DFT results

Calculations on the (100) surface of In2GeSe4 in C2/m (ending in half a plane of Ge over Se, from the bulk band edges) with HSE yield an ionization potential (IP) of 4.99 eV.
Calculations on the (110) surface of Al2CS in I-42d (ending in Al over CS, from the bulk band edges) with r²SCAN yield an ionization potential (IP) of 5.95 eV.
With r2SCAN+U, we obtain for a (100)-oriented mullite-type YMn₂O₅ surface (outermost layer 2 O, subsurface Y, from the bulk band edges) an ionization potential (IP) of 5.62 eV.
Calculations on a (010)-oriented monoclinic cesium tin chloride surface (outermost layer half a plane of Cs, subsurface SnCl, from the bulk band edges) with r2SCAN+rVV10 yield an ionization potential (IP) of 5.31 eV. As measured, CsSnCl3 (Pm-3m) has an ionisation energy of 6.44 eV (film, UPS aligned with DFT DOS).
With r²SCAN, we obtain for the (100) facet of strontium yttrium aluminum oxide (Sr₆Y₂Al₄O₁₅) in C2 (outermost layer O, subsurface O and SrYO, from the bulk band edges) an ionization potential (IP) of 6.12 eV.
With r²SCAN, we obtain for a (001)-oriented orthorhombic strontium plumbate surface in Pnma (outermost layer 2 O, subsurface O, from the bulk band edges) an ionization potential (IP) of 6.16 eV.
With r²SCAN, we obtain for the (101̄1) facet of barium zirconium oxide (Ba₄ZrO₆) in R3̄c (outermost layer O, subsurface Ba, from the bulk band edges) an ionization potential (IP) of 3.37 eV.
With HSE, we obtain for the (11-20) surface of Cs2KVF6 in R-3m (ending in 2 F over Cs2KVF2, from the bulk band edges) an ionization potential (IP) of 5.69 eV.